DFT results

According to r2SCAN, BeN2Ti (P3m1) has a mean atomic volume of 9 Å³/atom.

According to r2SCANh, Ga2InN3 (Cc) has a mean atomic volume of 13 Å³/atom.

At the r2SCAN+U level, Ca3O6W (R-3) shows a mean atomic volume of 14 Å³/atom. As measured, Ca3O6W (P21/c) has a volume of 12.91 Å³/atom (diffraction).

According to r2SCAN, AlF6Ga (Imma) has a mean atomic volume of 15 Å³/atom.

At the r2SCAN level, Suzuki-type Cl8MgNa6 shows a mean atomic volume of 23 Å³/atom.

According to r2SCAN, ReW (P42/mmc) has a mean atomic volume of 15 Å³/atom.

According to r2SCAN, Be15O16Zn (R3m) has a mean atomic volume of 7 Å³/atom.

According to r2SCAN+rVV10, O5V2 (Pnma) has a mean atomic volume of 12 Å³/atom. Experiment gives O5V2 (Pmmn) a volume of 12.91 Å³/atom (diffraction).

According to r2SCAN+U, AgCu3O2 (Ibam) has a mean atomic volume of 14 Å³/atom.

At the HSEsol level, BaF5NW (P21) shows a mean atomic volume of 16 Å³/atom.

At the r2SCAN+U level, Ba8Ga2Mg2O30OsSr2Ta2W3 (Immm) shows a mean atomic volume of 13 Å³/atom.

At the r2SCAN level, AgZn3 (P-4m2) shows a mean atomic volume of 15 Å³/atom.

According to r2SCAN, TiCuIn (F-43m) has a mean atomic volume of 18 Å³/atom.

At the r2SCAN level, Li3NbP4Sr2 (P-3m1) shows a mean atomic volume of 22 Å³/atom.

According to PBEsol, AlB2-type Al2Th has a mean atomic volume of 23 Å³/atom. As measured, it has a volume of 23.13 Å³/atom (diffraction).

According to r2SCAN+rVV10, BaHg2Te3 (P-62m) has a mean atomic volume of 45 Å³/atom.

According to r2SCAN+rVV10, BiPbSe3 (R3m) has a mean atomic volume of 28 Å³/atom.

According to r2SCAN+rVV10, Cl2F24GeIn4P4 (C2) has a mean atomic volume of 17 Å³/atom.

According to r2SCAN+rVV10, As3TaW2 (P-6m2) has a mean atomic volume of 16 Å³/atom.

At the PBEsol level, Lu4N3 (I-43m) shows a mean atomic volume of 15 Å³/atom.

According to r2SCAN+rVV10, Cd4SeTe3 (Pmm2) has a mean atomic volume of 33 Å³/atom.

According to r2SCAN, As2GeHf3Ru3 (P-62m) has a mean atomic volume of 16 Å³/atom.

At the r2SCAN level, Al5Nb (R-3c) shows a mean atomic volume of 16 Å³/atom.

According to HSE06, TiSi31C32 (P-43m) has a mean atomic volume of 10 Å³/atom.